PET-OMat-S (machine-learned potential) run on Hf2FeIn (P4/mmm) finished: V/N = 18.9 Å^3/atom
mBJ run on cubic LaAlO3 (Pm-3m) finished: median photon energy hν for optical transitions = 9.734 eV
TM run on tetragonal Sn2NbTiAs2 (P4mm) (remark: doubtful: the cell isn't fully relaxed) finished: DOS near EF (about ±0.2 eV) = 0.330 states/eV per atom
DFT (r2SCAN) run on orthorhombic FeCr3 (Cmcm), -0.8% (001) biaxial strain finished: magnetic moment per atom = 0.56 μ_B/atom
DFT (LDA) run on alpha-carbon tetrafluoride (C2/c), P = 1 GPa finished: V/N = 10.4 Å^3/atom; vs measured: CF4 (C2/c) at ambient pressure: volume 13.28 Å³/atom (diffraction)
r2SCAN+D3(BJ) run on Cu4Sb4Se3STe4 (Pm), -3% biaxial strain in the (001) plane, other dimensions held finished: calculated Eg = 0.55 eV
MACE-MPA-0 (machine-learned potential) run on ScIr2Ga4 (R-3m) finished: V/N = 16.5 Å^3/atom
DFT (r2SCAN) run on tetragonal AuCuCs2Cl2Br4 (I4/mmm), -1% uniaxial strain parallel to [100] finished: calculated lowest direct bandgap = 0.553 eV
MACE-MPA-0 (machine-learned potential) run on rhombohedral Ni6Mn (R-3m) (remark: without LO-TO splitting) finished: ω_max(Γ) = 278 cm⁻¹
PET-OMat-S (machine-learned potential) run on cubic HgEu (Pm-3m) finished: V/N = 29.6 Å^3/atom; vs measured: volume 29.21 Å³/atom (diffraction)
PBE0-1/3 run on monoclinic BiMn2Na3O6 (C2/m), P = 15 GPa finished: calculated lowest direct bandgap = 3.862 eV, largest local spin magnetic moment μ_spin = 3.735 μB
DFT (r2SCAN) run on monoclinic Ti4Pb2O9F2 (C2/m), +2% (010) biaxial strain finished: unit-cell parameter a = 15.07 Å, unit cell dimension b = 3.771 Å, cell parameter along the c axis = 10.47 Å, theoretical density = 6.013 g/cm3, average nearest-neighbor distance ⟨dNN⟩ = 2.000 Å, d_min(O–first shell) = 1.779 Å; vs measured: Ti4Pb2O9F2 (C2/m): a = 14.63, b = 3.83 Å (powder, synchrotron X-ray Rietveld refinement, on the paper's own axes)
hybrid DFT (HSE06) run on trigonal ZnHg2Cd3Te6 (P3m1), +2.4% (0001) biaxial strain finished: calculated Eg = 0.72 eV
AM05 run on hexagonal SrNaSb (P63/mmc), -0.5% uniaxial strain parallel to [1-100] finished: energy relative to the unstrained structure = 0.064 meV per atom, σ_uniaxial (tensile > 0) = -0.095 GPa
hybrid DFT (HSE06) run on orthorhombic GaIn4P3As2 (Imm2), +1% (001) biaxial strain finished: V/N = 25.7 Å^3/atom
hybrid DFT (HSE06) run on rhombohedral ScTi2N (R-3m) (remark: without LO-TO splitting) finished: ω_max(Γ) = 554 cm⁻¹